{"formula": "TiIr intermetallic", "sg": "Cmmm", "xc": "DFT (r2SCAN)", "cell volume per atom [Å³/atom]": 15, "experiment": "TiIr (P4/mmm): volume = 14.74 Å³/atom (diffraction)"}
{"formula": "LaFBr₂", "sg": "P6₃/mmc", "case": "+1.5% uniaxial strain along [11-20], other dimensions held", "xc": "PET-MAD-S 1.6+D3(BJ) (machine-learned potential)", "remark": "without LO-TO splitting", "highest optical phonon frequency at Γ [cm^-1]": 295}